When rhombohedral InAl$_{3}$BP$_{5}$ (R3m, no. 160) is calculated with GFN1-xTB (tight binding) (remark: without LO-TO splitting), the highest zone-center phonon frequency is 640 cm⁻¹.
When MgAg2GeS4 (I-42m) is calculated with DFT (PBEsol) (remark: without LO-TO splitting), the highest zone-center phonon frequency is 363 cm⁻¹.
We ran HSE06 hybrid DFT on rhombohedral Ti$_{3}$N$_{2}$ (titanium nitride) (R$\bar{3}$m, no. 166) (cell parameters taken from Hf$_{3}$N$_{2}$) (remark: without LO-TO splitting) and found that its highest zone-center phonon frequency is 451 cm⁻¹.
When trigonal intermetallic Ni$_{2}$AuSn$_{2}$ (P3m1, no. 156) (pressure: 6 GPa) is calculated with r2SCAN meta-GGA (remark: without LO-TO splitting), the highest zone-center phonon frequency is 258 cm⁻¹.
When Ga2TeSe (P-6m2) is calculated with DFT-LDA (remark: without LO-TO splitting), the highest zone-center phonon frequency is 299 cm⁻¹.
Experimentally, unstrained NbS2 (3-layer polytype, R3m) has a highest zone-centre phonon of 450 cm⁻¹ (Raman spectroscopy). When 2H-NbS2 (P63/mmc) (-1.2% biaxial strain in the (0001) plane) is calculated with HSE06+D3(BJ) (remark: without LO-TO splitting), the highest zone-center phonon frequency is 453 cm⁻¹.
When LiTiRhPb (F-43m) is calculated with r2SCAN meta-GGA (remark: without LO-TO splitting), the highest zone-center phonon frequency is 380 cm⁻¹.
When Sr3P2 (P-3m1) is calculated with r2SCAN meta-GGA (remark: doubtful: it relaxed to a cell whose proportions differ from the given one's by over 8%; without LO-TO splitting), the highest zone-center phonon frequency is 231 cm⁻¹.
When cubic MgHfF$_{6}$ (magnesium hafnium fluoride) (Fm$\bar{3}$m, no. 225) is calculated with r2SCAN meta-GGA (remark: without LO-TO splitting), the highest zone-center phonon frequency is 668 cm⁻¹.
When rhombohedral Au$_{3}$NbSe$_{3}$Te (R3m, no. 160) is calculated with r2SCAN+D3(BJ)-ATM (remark: without LO-TO splitting), the highest zone-center phonon frequency is 271 cm⁻¹.
When Nb2B (R3m) (on the lattice of Zr2B) is calculated with SevenNet-l3i5 (machine-learned potential) (remark: without LO-TO splitting), the highest zone-center phonon frequency is 449 cm⁻¹.
When trigonal intermetallic Pt$_{3}$Ag$_{2}$Cu (P$\bar{3}$m1, no. 164) is calculated with DFT (PBEsol) (remark: without LO-TO splitting), the highest zone-center phonon frequency is 242 cm⁻¹.
When monoclinic Au$_{2}$ZnSnSeTe$_{3}$ (Cm, no. 8) is calculated with DFT (PBEsol) (remark: without LO-TO splitting), the highest zone-center phonon frequency is 190 cm⁻¹.
When L10 VRh is calculated with r2SCAN meta-GGA (remark: without LO-TO splitting), the highest zone-center phonon frequency is 257 cm⁻¹.
We ran r2SCAN meta-GGA on cubic LiYPtSi (lithium yttrium platinum silicide) (F$\bar{4}$3m, no. 216) (remark: without LO-TO splitting) and found that its highest zone-center phonon frequency is 344 cm⁻¹.
In experiments on SnO2 (rutile, P42/mnm), the highest zone-centre phonon is 779.2 cm⁻¹ (powder, Raman). When SnO2 (Ibam) is calculated with r2SCAN+D3(BJ) (remark: without LO-TO splitting), the highest zone-center phonon frequency is 891 cm⁻¹.